DFT results

Within HSE06, Na₄H₄TeS₃ in Cm, monoclinic is found to have a V/N of 18.4 A^3/atom.

Within r2SCAN, ZnCdMgSe₃ in R3m, rhombohedral is found to have a density of 4.688 g/cm3, a mean nearest-neighbour distance of 2.531 angstrom, an a of 4.175 angstrom, a lattice parameter c of 30.91 angstrom and a mean Se-site bond distance (CN = 4) of 2.565 angstrom.

Within BEEF-vdW, wurtzite CdSe in P63mc (-0.5% biaxial strain in the (10-10) plane) is found to have a V/N of 30.5 A^3/atom. Experiment gives unstrained CdSe (P63mc) a volume of 28.05 Å³/atom (diffraction).

3R-copper gallium oxide (external pressure of 7.5 GPa) was studied in r2SCAN (remark: without LO-TO splitting), where its maximum zone-center phonon frequency (no LO-TO splitting) equals 762 cm^-1. Experiment gives CuGaO2 (rhombohedral delafossite, R-3m) at ambient pressure a highest zone-centre phonon of 729 cm⁻¹ (Raman spectroscopy).

BaMgCu in P-6m2 was studied in BLYP, where its V/N equals 32.0 A^3/atom.

Within r2SCAN, Sn₂CN₄ in Aea2, orthorhombic is found to have a density of 3.810 g/cm3, a mean nearest-neighbour distance of 1.673 angstrom, an a of 6.242 angstrom, a b-axis length of 15.13 angstrom, a lattice parameter c of 5.639 angstrom and a mean Sn-site bond distance (CN = 4) of 2.027 angstrom.

Within r2SCAN+D3(BJ), dolomite-type MgSrC₂O₆ (+1% biaxial strain parallel to (0001)) (remark: without LO-TO splitting) is found to have a maximum zone-center phonon frequency (no LO-TO splitting) of 1452 cm^-1.

Within BEEF-vdW, TaSrN₂ in R3̄m, rhombohedral is found to have a theoretical band gap Eg of 0.00 eV.

Within RPA@r2SCAN, LaAsS₂ in Cm, monoclinic (remark: doubtful: it includes the strain energy of another functional's geometry) is found to have a formation energy from the elements of -1.41 eV atom⁻¹.

CoIrYSi₂ in I4̄m2, tetragonal was studied in PET-OMat-S (machine-learned potential), where its elastic tensor component C44 equals 99.02 GPa, its polycrystalline Poisson's ratio ν (Hill average) equals 0.250, its polycrystalline longitudinal elastic wave velocity vl equals 5.832 km s⁻¹, its aggregate shear-wave velocity VS equals 3.367 km s⁻¹ and its elastic-constant Debye temperature TD equals 444.3 K.

SnGa₂In in Fm3̄m, cubic was studied in MS-PBEl, where its mean magnitude of the group velocity on the Fermi surface equals 13.22 10⁵ m/s.

Within HSE06, SiGe₃O₈ in P4̄, tetragonal is found to have a theoretical band gap Eg of 6.17 eV.

TiSiC₂ in P4̄m2, tetragonal (external pressure of 3 GPa) was studied in r2SCAN, where its V/N equals 11.6 A^3/atom.

Within r2SCAN+SOC, Pt₄V₃Ta in I4/mmm, tetragonal is found to have a V/N of 14.5 A^3/atom.

Within optB88-vdW, Al₅PtRu₄ in P4/mmm, tetragonal is found to have a density of states within about 0.2 eV of the Fermi energy of 0.613 states/eV per atom.

Within LC-ωPBE, Zn₃Se₂Te in Imm2, orthorhombic (+3% (001) biaxial strain, out-of-plane dimension fixed) is found to have a theoretical band gap Eg of 6.35 eV.

Within r2SCAN, Al₂Co₂Ge in P3̄m1, trigonal is found to have a c-axis resistivity scaling figure of merit (ρ0λ) of 16.60 10⁻¹⁶ Ω m².

Within PET-MAD-S 1.6 (machine-learned potential), Al₂Cu₃ScO₆ in P3̄m1, trigonal (remark: without LO-TO splitting) is found to have a maximum zone-center phonon frequency (no LO-TO splitting) of 782 cm^-1.

Within r2SCAN, Cd₂GeSiBi₄ in I4̄, tetragonal is found to have a formation energy from the elements of 0.17 eV atom⁻¹.

Within DD-RSH-CAM, RbN₃ (rubidium azide) in I4/mcm, tetragonal (constrained to the KN₃ lattice) is found to have a theoretical Eg^dir of 7.748 eV.

Sr2Fe2OSe2F2 in I4/mmm (at 12 GPa) was studied in LDA, where its magnetic moment per atom equals 0.67 μB/atom.

FeSc₅Te₆ in P3̄1m, trigonal was studied in r2SCAN (remark: doubtful: the run may have ended in a false, metastable or unconverged electronic or spin state), where its lowest q = 0 optical phonon frequency ν_opt (minus sign if imaginary) equals -171.0 cm^-1.

Within PET-OMAD-S (machine-learned potential), OsSbS in P21/c is found to have a B0 of 150 GPa.

Within PET-OMAD-S (machine-learned potential), Ti₄CN₃ in R3̄m, rhombohedral is found to have a V/N of 9.4 A^3/atom.